[PET-OMat-S (machine-learned potential)] hexagonal MgBC in P-6m2: volume = 9 Å³ per atom
[DFT-LDA] CuCoAl2 in P4/mmm, neutral Cu-on-Al antisite, 32-atom cell: mean outward shift of the defect site's first shell of neighbours = -0.009 Å, largest shift of a host atom = 0.055 Å
[rev-vdW-DF2] CdCl2-type nickel(II) iodide: largest spin moment on one atom = 1.151 μB [experiment: ordered moment 1.6 μB (for Ni, 4.2 K, neutron diffraction)]
[B3LYP+D3(BJ)-ATM] Cu2O in Pn-3m: calculated widest gap near the Fermi level = 2.525 eV, calculated gap between filled and empty levels = 2.525 eV [experiment: band gap 2.2 eV (0 K)]
[DFT (PBEsol)] ZrSiSe in P4/nmm, (100) surface, 12.6 Å film: surface energy = 1.7 J/m²
[DFT-LDA] α-Ga2O3 in R-3c, neutral Ga vacancy, 40-atom cell: net spin moment of the cell = 3 μB, largest spin moment on one atom = 0.322 μB
[optB88-vdW] rhombohedral NbSiC2(11-20) slab in R3m, 6.4 Å film: ionization potential = 4.4 eV
[r2SCAN meta-GGA] monoclinic InAl3As4(010) slab in Cm, 4.1 Å film: electron affinity = 3.6 eV
[PBE+D3(BJ)] trigonal HfSnS4 in P3m1, P on the S site (P_S) (site 1 of 4), 1 in 16 (remark: doubtful): net spin moment of the cell = 0.225 μB, largest spin moment on one atom = 0.036 μB
[HSE06 hybrid DFT] rhombohedral Hf4Sn12PS31 in R3m: calculated widest gap near the Fermi level = 1.119 eV, calculated gap between filled and empty levels = 1.119 eV, largest spin moment on one atom = 0.312 μB
[rev-vdW-DF2] orthorhombic Zn3SO2(110) slab in Cmc21, 10.2 Å film (remark: doubtful: it includes the strain energy of another functional's geometry): surface energy = 0.8 J/m²
[r2SCAN meta-GGA] Sn3Si7 in I-4m2: lattice constant a = 4.057 Å, lattice constant c = 29.14 Å
[HSE06@PBE] α-cristobalite silicon dioxide(001) slab in P41212, 8.9 Å film: calculated band gap = 5.5 eV [experiment: bulk SiO2 (phase not stated): band gap 9.0 eV (indirect)]
[PET-MAD-S 1.6 (machine-learned potential)] tetragonal IrCuAl4 in I422: highest zone-centre vibration of the computed cell = 354.2 cm⁻¹
[r2SCAN meta-GGA] monoclinic HgPb2Sn(010) slab in Cm, 5.1 Å film (remark: doubtful: it includes the strain energy of another functional's geometry): surface energy = 0.3 J/m²
[MS2] B2 GaCo in Pm-3m, (110) surface, 16.3 Å film: density of states within about 0.2 eV of the Fermi level = 0.467 states/eV per atom
[DFT (PBEsol)] rhombohedral Fe2Ni2AsP(11-20) slab in R-3m, 7.4 Å film: mean distance to the nearest neighbour = 2.225 Å, distance between the film's outermost nuclei = 6.312 Å, shortest distance between two atoms = 2.163 Å
[r2SCAN meta-GGA] hexagonal NbVN2 in P-6m2, Ta on the Nb site (Ta_Nb), 11.1% Ta: density of states within about 0.4 eV of the Fermi level = 0.179 states/eV per atom
[DFT-LDA] monoclinic ScBiSb2Te6 in Cm, 2D slab, 3 layers (remark: doubtful): electron affinity = 5.7 eV
[DFT (PBEsol)] orthorhombic PtNiGe2(100) slab in Pmn21, 7.2 Å film: work function = 4.8 eV
[HSE06@PBE] zincblende aluminium phosphide(110) slab in F-43m, 11.6 Å film: calculated smallest direct gap = 2.435 eV [experiment: bulk AlP (F-43m): smallest direct gap 3.6 eV (298 K)]
[DFT (PBE)] CuPt-ordered In2PAs(11-20) slab in R3m, 8.5 Å film (remark: doubtful: it includes the strain energy of another functional's geometry): surface energy = 0.5 J/m²
[DFT-LDA] orthorhombic Co2NiRuSi8 in Fmmm: density of states within about 0.4 eV of the Fermi level = 0.355 states/eV per atom
[HSE06+D3(BJ)-ATM] Al2TaVO8 in Cm, neutral O vacancy (site 5 of 8), 36-atom cell (remark: doubtful): calculated widest gap near the Fermi level = 2.252 eV